When MgIn3 (space group R-3m) is calculated with PBE, the V/N is 25.6 Å³/atom.

We ran r2SCAN+rVV10 on tetragonal AuCd2InSe4 (space group I-4, #82) and found that its V/N is 27.8 Å³/atom.

When monoclinic Ag2F9K2 (space group C2/m, #12) is calculated with r2SCAN+rVV10, the V/N is 15.1 Å³/atom.

We ran r2SCAN on monoclinic Ba2Cs2O9U2 (space group C2, #5) (ISPIN = 1) and found that its V/N is 18.6 Å³/atom.

When orthorhombic Ba2InLiS4 (space group Ama2, #40) is calculated with r2SCAN+rVV10, the V/N is 25.9 Å³/atom.

When monoclinic B3Rh2 (space group C2/m, #12) (ISPIN = 1) is calculated with r2SCAN, the V/N is 9.7 Å³/atom.

As measured, Ca2O6SiTi (Fm-3m) has a volume of 10.17 Å³/atom (diffraction). We ran r2SCAN+U on double perovskite Ca2O6SiTi and found that its V/N is 10.2 Å³/atom.

We ran r2SCAN on monoclinic CrS3Th (space group P21/m, #11) and found that its V/N is 20.9 Å³/atom.

We ran r2SCAN on tetragonal Gd2Pd2Tl (space group P4/mbm, #127) and found that its V/N is 22.6 Å³/atom.

When Mo3S2Cl6 (space group P3m1) is calculated with PBEsol, the V/N is 23.2 Å³/atom.

When monoclinic Cl3ILa (space group P21/m, #11) is calculated with r2SCAN+rVV10, the V/N is 30.5 Å³/atom.

When tetragonal CaFe2Si2 (space group I4/mmm, #139) is calculated with PBE, the V/N is 15.4 Å³/atom.